First-principles data

## trigonal LuScCu2O4 [No. 164]
EV93 results
remark: doubtful
harmonic mean of the directional hole effective masses: 5.681 m_0

## CuTi2SbP2 [Pmm2]
r2SCAN+SOC results
computed VBM–CBM gap: 0.0 eV

## cubic Cs2LiSbCl6 [No. 225], in the Cs2LiYCl6 lattice
DFT-HSE06 results
average nearest-neighbor distance: 2.850 Å
⟨d⟩ from the Sb site to its 6 NNs: 2.646 Å

## Mg2Bi3As [C2], on the lattice of Mg2Sb3As
HSEsol+SOC results
computed VBM–CBM gap: 0.2 eV

## NaGaP2Se3S3 [P1]
rev-vdW-DF2 results
computed lowest direct band-gap energy E_dir: 1.574 eV

## rock salt quicklime, at a pressure of 12 GPa
AFQMC results
volume: 13 A^3/atom
measured: CaO (Fm-3m) at ambient pressure: volume = 13.95 Å³/atom (298 K, diffraction)

## tetragonal silver lanthanum molybdate (LaAgMo2O8) [No. 82], (001)-plane biaxial strain: +3%
DFT-PBEsol results
computed VBM–CBM gap: 2.4 eV

## tetragonal CaAgCdSi2 [No. 119]
HISS results
computed VBM–CBM gap: 0.0 eV